- orthorhombic cobalt phosphosulphide (Pmn21): MACE-MPA-0 (machine-learned potential) atomic volume 13.6 Å³ per atom
- ZrVCuAgGa4 (Pmm2): MACE-MPA-0 (machine-learned potential) atomic volume 16.5 Å³ per atom
- orthorhombic In4Al3N7 (Imm2): PET-OMAD-S (machine-learned potential) atomic volume 13.1 Å³ per atom
- monoclinic Zr4Fe2Pt2Sb3As (C2): DFT-HSE06 atomic volume 19.3 Å³ per atom
- monoclinic KNaZnO2 (C2/c): r2SCAN+D4 atomic volume 14.8 Å³ per atom; vs experiment: KNaZnO2 (P21/c): volume 15.13 Å³/atom (diffraction)
- cubic IrAsTe (P213): DFT-HSE06 atomic volume 19.6 Å³ per atom
- tetragonal LaCuIn3 (I4mm): DFT-r2SCAN atomic volume 24.0 Å³ per atom
- tetragonal TiNbRh6In4 (I4/mmm): MACE-MPA-0 (machine-learned potential) (remark: doubtful: it relaxed to a cell whose proportions differ from the given one's by over 8%) atomic volume 16.6 Å³ per atom
- monoclinic Y5ZrSb6 (C2/m): PET-MAD-S 1.6 (machine-learned potential) atomic volume 28.9 Å³ per atom
- monoclinic HfZr4SSe9 (Cm): PET-MAD-S 1.6+D3(BJ) (machine-learned potential) atomic volume 25.1 Å³ per atom
- orthorhombic RbTlTaSBr5 (Imm2): DFT-PBEsol atomic volume 30.2 Å³ per atom
- triclinic Au3Ge2 (P-1): DFT-PBEsol atomic volume 18.4 Å³ per atom
- orthorhombic Gd2Ni8SiGe (Immm): DFT-PBEsol atomic volume 13.4 Å³ per atom
- Zr4ZnGaC2 (P-6m2): DFT-r2SCAN atomic volume 17.0 Å³ per atom
- orthorhombic Rb4K8SbAsBi2 (Imm2): DFT-r2SCAN atomic volume 45.3 Å³ per atom
- triclinic Bi4YIn3O12 (P1): MACE-MPA-0 (machine-learned potential) atomic volume 14.9 Å³ per atom